crystal  space group  functional  bulk modulus [GPa]  measured
MnAuAl  P6₃/mmc  r2SCAN meta-GGA  120  -
YHfZn₂  P4/mmm  r2SCAN meta-GGA  91  -
Ru(CO)₆(BF₄)₂  I4/m  r²SCAN+rVV10  18  -
ScHf2Zr3N6  C2/m  r2SCAN meta-GGA  261  -
HfRu2Zn  P4/mmm  r2SCAN meta-GGA  205  -
LaY₂ScP₄  P2/m  r2SCAN meta-GGA  87  -
Y₃IrAg  Fmmm  r2SCAN meta-GGA  72  -
B1 chromium nitride  -  r2SCAN meta-GGA  268  bulk modulus 257 GPa (powder, 300 K, synchrotron X-ray diffraction in a large-volume press)
La₂PdAl₃  P6₃/mmc  r2SCAN meta-GGA  78  -
cobalt sesquisulfide  R3̄c  r2SCAN meta-GGA  144  -
NaNpO2(CO3)  Pmn21  r2SCAN meta-GGA  42  -
GdEr4Al15  R-3m  r2SCAN meta-GGA  82  -